DFT results

According to DD-r2SCANH, K3TeO4Cl [P-43m] has a calculated direct band gap of 7.418 eV. According to GW (G0W0 from r2SCAN), tetragonal ordered In0.5Sc0.5N [I-42d] has a calculated direct band gap of 3.143 eV. At the r2SCAN level, post-perovskite MgGeO3 (+2.25% uniaxial strain along [010]) shows a calculated direct band gap of 3.555 eV. Measurements on unstrained MgGeO3 (Pbca) find an optical gap of 5.68 eV (polycrystal, 295 K, diffuse reflectance). At the DSH level, orthorhombic ordered NaIn0.5Ga0.5H2 [Amm2] (+1.6% uniaxial strain along [001]) shows a calculated direct band gap of 1.880 eV.